DFT results

dhcp Al (P63/mmc), started as P63/mmc by EAM (force field) → mean atomic volume 16.7 A^3/atom; vs expt.: Al (Fm-3m): volume 16.60 Å³/atom (diffraction)
Sr3CuFe2O6 (P4/mmm) by DFT-LDA → mean atomic volume 12.3 A^3/atom
Ag2I3 (R-3c), at 1.5 GPa by GFN1-xTB (tight binding) → calculated E_g 0.00 eV
Ti₆BC₃ (Amm2) by r2SCAN+rVV10+SOC → ΔH_f -0.63 eV/atom
Co₃NiSi₈ (I4/mmm), biaxially strained by +2% in the (001) plane by PET-OMat-S (machine-learned potential) → mean atomic volume 13.1 A^3/atom
PbGe3 (C2/m) by DFT (PBE) (remark: without LO-TO splitting) → highest-frequency Γ mode without LO–TO splitting 246 cm-1
ordered Zr₀.₂₅Ti₀.₇₅O₂ (Cmmm), biaxially strained by -0.8% in the (010) plane by GFN1-xTB (tight binding) → mean atomic volume 9.6 A^3/atom
rock salt CaO by DFT (PBE) → a-axis lattice constant 4.839 angstrom, ρ 3.287 g/cm^3, avg. NN distance r_NN 2.420 angstrom; vs expt.: a = 4.811 Å, density 3.32 g/cm³ (lime, cubic)
GaAl₅PAs₅ (Cm) by r2SCAN+D4 → mean atomic volume 22.2 A^3/atom
AuAlO₂ (P3m1) by DFT-LDA → mean carrier speed at the Fermi energy 1.341 10⁵ m/s
cubic Li₃Bi by r2SCAN meta-GGA → mean atomic volume 19.0 A^3/atom
Ba2CuTeO6 (I4/mmm), +3% biaxial strain in the (110) plane by DFT (PBEsol) → maximum site-projected spin moment 0.504 μB, strain energy E_s 9.066 meV per atom, average of the two in-plane principal stresses (tension taken as positive) 3.811 GPa